Calculated properties

r2SCAN, from the Fermi surface gives Ti28Al16N17 (P3m1) a mean plasma frequency of 3.06 eV.
B3LYP gives Cu3Cl4 (I-42m) a largest atomic moment of 0.23 μB and a magnetisation of 0.01 T.
r2SCAN+rVV10 predicts that ZnSb2 (P42/ncm) has a volume of 31.2 Å³/atom.
DFT (r2SCAN) predicts that CaPdCd (P-62m) has a phonon-limited resistivity at 300 K along the best direction in r2SCAN of 10.20 μΩ cm, a ratio of the highest to the lowest resistivity by direction in r2SCAN of 1.31, a phonon-limited resistivity at 77 K by Ziman's formula in r2SCAN of 2.18 μΩ cm, a rise of the phonon-limited resistivity with temperature at 300 K in r2SCAN of 0.35 % per K, a Drude lifetime of the electrons at 300 K of 20.7 fs and a plasma energy in r2SCAN of 4.62 eV.
DFT (r2SCAN) gives Be2TaN2 (P-3m1) a volume of 8.1 Å³/atom.
r2SCAN's bands fitted to HSE06's (with spin-orbit coupling) predicts that LiH (lithium hydride) (P6_3/mmc) (temperature: 600, bands: hse06, doping: 20) has a band gap of the bands used, in HSE06 with spin-orbit coupling, negative for an overlap of 4.63 eV.
DFT (r2SCAN) predicts that K2PdH2 (I4/mmm) has a density of 3.00 g/cm³, an energy above competing phases of -28 meV/atom and a cohesive energy of 2.41 eV/atom.
DFT (r2SCAN) predicts that Mg3Hg2Ga (Pmma) has a volume of 19.9 Å³/atom.
r2SCAN+rVV10, averaged at 300 K predicts that K2AgBi (Cmcm) has a mean hole mass of 1.86 mₑ.
r2SCAN+rVV10 predicts that KAsF6 (potassium hexafluoroarsenate(V)) (R-3m) has a computed least direct gap of 6.33 eV.
r2SCAN+rVV10 gives RhTeCl (C2/m) (remark: without LO-TO splitting) a top optical phonon of 249 cm-1. As measured, RhTeCl (C2/m) has a highest zone-centre phonon of 252 cm⁻¹ (powder, film, 295 K, far-infrared transmission).
DFT (r2SCAN) predicts that Sr2NCl (strontium nitride chloride) (R-3m) has an electronic permittivity of 4.29, a lowest optical vibration at Γ of 109 cm⁻¹, a highest vibration at Γ, with the longitudinal shift of 452 cm⁻¹ and a mean frequency of the polar vibrations of 166 cm⁻¹.
r2SCAN+rVV10, for the best-conducting or the mean polarisation gives CaMgBiAs (I4/mmm) an energy of the lowest plasmon for the best-conducting or the mean polarisation of 2.02 eV.
PBEsol with the coupling to phonons predicts that RuOsSi2 (Fm-3m) has a Sommerfeld coefficient γ of 1.49 mJ/(mol K²).
DFT (r2SCAN) predicts that TlPb3S4 (Fm-3m) has a density of 7.51 g/cm³, a cohesive energy of 3.36 eV/atom and a states at Fermi level of 0.016 per eV per atom.
DFT (LDA) gives MoS2 (molybdenum(IV) sulfide) (P6_3/mmc) a net moment of 0.00 μB/atom.
a calculation of effective masses (r2SCAN on HSE06+D3's structure, without spin-orbit coupling) predicts that InSb2Se4Br (C2/m) has a mean hole mass of 0.61 mₑ, a density-of-states mass of the electrons of 0.51 mₑ, an electron mass in the lightest direction of 0.17 mₑ, an electron mass in the heaviest direction of 0.70 mₑ, an electrons' distance to the next band at their edge of 0.43 eV and a density-of-states mass of the holes of 1.04 mₑ.
DFT (r2SCAN) predicts that CsNbPt (P4/nmm) has a computed band gap of 0.00 eV.
DFT (r2SCAN) predicts that NaCd(SCN)3 (P6_3/m) has an electronic permittivity by r2SCAN of 2.57.
DFT (PBEsol) gives Ca2ZnP2 (Cmc2_1) a volume of 21.3 Å³/atom.
HSE06+D3 predicts that Si2H (R-3m) has a volume of 16.6 Å³/atom.
r2SCAN, averaged at 300 K gives Ba2AuO3 (C2/m) a mean hole mass of 0.50 mₑ.
DFT (r2SCAN) gives YAP (yttrium monoaluminate) an electronic permittivity by r2SCAN of 3.84. In experiments on it, the electronic permittivity is 3.625 (orthorhombic distorted perovskite (Pbnm), single crystal, along b, 300 K, spectroscopic ellipsometry).
DFT (r2SCAN) gives LiZnGa (P-6m2) a volume of 15.6 Å³/atom.